DFT results

At the RPBE level, the O-covered Cu(111) surface at θ = 0.25 ML (remark: the added element's arrangement is assumed) shows a work function Φ of 5.54 eV.

According to RPBE//rev-vdW-DF2, the (100) intermetallic CuAl surface (space group C2/m) (outer planes as cut: Cu/Al/Al/Cu at depths of 0.0/0.9/1.2/1.3 Å, axes: 12.1 × 4.1 × 6.9 Å) (remark: not checked against measurements) has a work function Φ of 4.10 eV.

According to RPBE, a 2-ML-thick Au film grown pseudomorphically on Ru(0001) (remark: the added element's arrangement is assumed) has a work function Φ of 5.12 eV.

According to optB88-vdW//rev-vdW-DF2, the (311) cobalt disilicide surface (space group Fm-3m) (outer planes as cut: Si/Co/Si/Si at depths of 0.0/0.4/0.8/1.6 Å) (remark: not checked against measurements) has a work function Φ of 5.08 eV. In the lab, CoSi2 (Fm-3m) shows a work function of 4.55 eV (polycrystal).

According to r2SCAN, the (010) surface of NiSi (space group Pnma) (MnP-type structure, axes b < a < c, 16.7 Å slab, relaxed in the 1×1 cell, cut between atomic planes 1.67 Å apart, with Ni and Si outermost on both sides) has a work function Φ of 4.87 eV. In experiments on NiSi (Pnma), the work function is 4.84 eV.

At the LDA on rescaled PBEsol geometries level, the (465) aluminum surface (space group Fm-3m) (unreconstructed, vicinal to (111)) (remark: not checked against measurements) shows a work function Φ of 4.27 eV. In experiments on Al (Fm-3m), the work function is 4.2 eV (approximate).

At the r2SCAN level, the (010) hafnium disilicide surface (space group Cmcm) (C49 structure, axes c < a < b, 21.9 Å slab, with a stepped cut in a cell of 3.64 × 7.31 Å) shows a work function Φ (the lower of its 2 distinct values) of 4.52 eV and a work function Φ (the higher of its 2 distinct values) of 4.74 eV.

At the optB88-vdW//rev-vdW-DF2 level, the (10-11) palladium silicide surface (space group P-62m) (outer planes as cut: Pd/Pd/Pd/Si at depths of 0.0/0.3/0.8/1.0 Å) (remark: not checked against measurements) shows a work function Φ of 4.83 eV. When Pd2Si (P-62m) is measured, the work function is 5.1 eV (approximate mid-value of reported values).

According to rev-vdW-DF2, the (210) scandium trialuminide surface (space group Pm-3m) (outer planes as cut: AlSc/Al2/AlSc/Al2 at depths of 0.0/0.9/1.8/2.7 Å) (remark: not checked against measurements) has a work function Φ of 3.38 eV.

According to r2SCAN+rVV10//rev-vdW-DF2, the (201) cobalt monosilicide surface (space group P2_13) (outer planes as cut: Si/Si/Co/Co at depths of 0.0/0.3/0.4/0.6 Å) (remark: not checked against measurements) has a work function Φ of 4.74 eV. In the lab, CoSi (P213) shows a work function of 4.87 eV (polycrystal).

At the RPBE on rescaled PBEsol geometries level, the (201) ruthenium aluminide surface (space group Pm-3m) (unreconstructed, vicinal to Al-ended (100), lowest-energy edge termination in PBEsol at midway chemical potentials, whose least coordinated atom is Al with 6 neighbours, with 0.5 more Al atoms per period than the crystal and its terraces would have) (remark: not checked against measurements) shows a work function Φ of 3.87 eV.

At the optB88-vdW//rev-vdW-DF2 level, the (111) dinickel silicide surface (space group Pnma) (outer planes as cut: Si/Ni2/Si/Si at depths of 0.0/0.2/0.4/0.6 Å, axes: 5.0 × 3.7 × 7.0 Å) (remark: not checked against measurements) shows a work function Φ of 4.90 eV. Measurements on Ni2Si (Pnma) find a work function of 4.94 eV.

According to RPBE//rev-vdW-DF2, the (100) surface of Mo5Si3 (space group I4/mcm) (outer planes as cut: Si2/Mo2/Mo2Si2/Mo2 at depths of 0.0/0.9/1.6/2.4 Å, axes: 9.7 × 9.7 × 4.9 Å) (remark: not checked against measurements) has a work function Φ of 4.82 eV.

According to PBEsol, W(110) with Ni in a quarter of its top layer (remark: the added element's arrangement is assumed) has a work function Φ of 4.73 eV.

At the r2SCAN+rVV10//rev-vdW-DF2 level, the (10-11) intermetallic Ni2Al3 surface (space group P-3m1) (outer planes as cut: Ni/Ni/Al/Al2 at depths of 0.0/0.1/1.4/1.5 Å, axes: 4.0 × 4.0 × 4.9 Å) (remark: not checked against measurements) shows a work function Φ of 4.38 eV.

At the r2SCAN+rVV10//rev-vdW-DF2 level, the (101) tungsten disilicide surface (space group I4/mmm) (outer planes as cut: W/Si/Si/W at depths of 0.0/1.0/2.0/3.0 Å, axes: 3.2 × 3.2 × 7.9 Å) (remark: not checked against measurements) shows a work function Φ of 4.02 eV. Experimentally, WSi2 (I4/mmm) has a work function of 4.7 eV (approximate mid-value of reported values).

According to RPBE//rev-vdW-DF2, the (010) iridium monosilicide surface (space group Pnma) (axes: 5.6 × 3.3 × 6.3 Å) (remark: not checked against measurements) has a work function Φ of 4.76 eV. When IrSi (Pnma) is measured, the work function is 5.08 eV (photoemission in UHV).

According to r2SCAN+rVV10 on rescaled PBEsol geometries, the (6 5 -1) free surface of tantalum (space group Im-3m) (unreconstructed, vicinal to (110)) (remark: not checked against measurements; run without spin, though a magnetic state lies lower) has a work function Φ of 4.60 eV.

According to optB88-vdW//rev-vdW-DF2, the (112) surface of ZrAl3 (space group I4/mmm) (outer planes as cut: Al2/AlZr/Al2/AlZr at depths of 0.0/0.7/1.3/2.0 Å, axes: 4.0 × 4.0 × 17.3 Å) (remark: not checked against measurements) has a work function Φ of 4.35 eV. Measurements on ZrAl3 (phase not stated) find a work function of 3.31 eV (1400 K, approximate).

According to optB88-vdW//rev-vdW-DF2, the (103) vanadium trialuminide surface (space group I4/mmm) (outer planes as cut: Al/Al/Al/V at depths of 0.0/0.6/1.1/1.7 Å, axes: 3.8 × 3.8 × 8.3 Å) (remark: not checked against measurements) has a work function Φ of 3.97 eV.

According to LDA on rescaled PBEsol geometries, the (110) silver surface (space group Fm-3m) (unreconstructed) (remark: not checked against measurements) has a work function Φ of 4.58 eV. As measured, it has a work function of 4.14 eV (single crystal, (110) face).

At the LDA on rescaled PBEsol geometries level, the (100) titanium nitride surface (space group Fm-3m) (unreconstructed) (remark: not checked against measurements) shows a work function Φ of 3.29 eV. Experiment gives TiN (Fm-3m) a work function of 3.75 eV.

At the PBEsol level, the (320) surface of NiAl (space group Pm-3m) (unreconstructed, vicinal to (110), lowest-energy edge termination in PBEsol at midway chemical potentials, whose least coordinated atom is Al with 8 neighbours, with 0.5 more Al atoms per period than the crystal and its terraces would have) (remark: not checked against measurements) shows a work function Φ of 4.50 eV. In the lab, NiAl (CsCl structure (B2), Pm-3m) shows a work function of 4.81 eV ((110) face, photoemission low-energy cutoff).

At the PBEsol on r2SCAN+rVV10 geometries level, Pt(111) with one fcc-bound O atom per four top-layer Pt atoms (2×2 periodicity) shows a work function Φ of 5.85 eV.

According to RPBE on rescaled PBEsol geometries, the (4 3 -3) free surface of molybdenum disilicide (C11b structure, unreconstructed, vicinal to (110)) (remark: not checked against measurements) has a work function Φ of 4.01 eV.

At the RPBE level, the (111) surface of Ni shows a work function Φ of 4.86 eV.

At the rev-vdW-DF2 level, the (221) nickel disilicide surface (space group Fm-3m) (outer planes as cut: Ni/Si2/Ni/Si2 at depths of 0.0/0.5/0.9/1.4 Å) (remark: not checked against measurements) shows a work function Φ of 4.86 eV. Measurements on NiSi2 (Fm-3m) find a work function of 5.03 eV.

According to r2SCAN+rVV10//rev-vdW-DF2, the (10-12) vanadium disilicide surface (space group P6_222) (outer planes as cut: Si/Si2/Si/Si at depths of 0.0/0.4/0.9/1.2 Å) (remark: not checked against measurements) has a work function Φ of 5.08 eV. In experiments on VSi2 (P6222), the work function is 3.2 eV (298 K).

At the r2SCAN+rVV10//rev-vdW-DF2 level, the (210) ruthenium monosilicide surface (space group Pm-3m) (outer planes as cut: Ru/Si/Ru/Si at depths of 0.0/0.7/1.3/2.0 Å) (remark: not checked against measurements) shows a work function Φ of 4.35 eV.

According to rev-vdW-DF2, the (101) titanium disilicide surface (space group Fddd) (axes: 4.8 × 8.3 × 8.5 Å) (remark: not checked against measurements) has a work function Φ of 4.43 eV. In the lab, TiSi2 (Fddd) shows a work function of 4.53 eV (photoemission in ultrahigh vacuum).

At the rev-vdW-DF2 level, the (210) intermetallic Mo3Al surface (space group Pm-3n) (outer planes as cut: AlMo4/Mo/Al/Mo at depths of 0.0/0.6/1.1/1.7 Å) (remark: not checked against measurements) shows a work function Φ of 4.68 eV.

According to RPBE on r2SCAN+rVV10 geometries, Co(0001), with a full layer of H in fcc hollows has a work function Φ of 4.71 eV.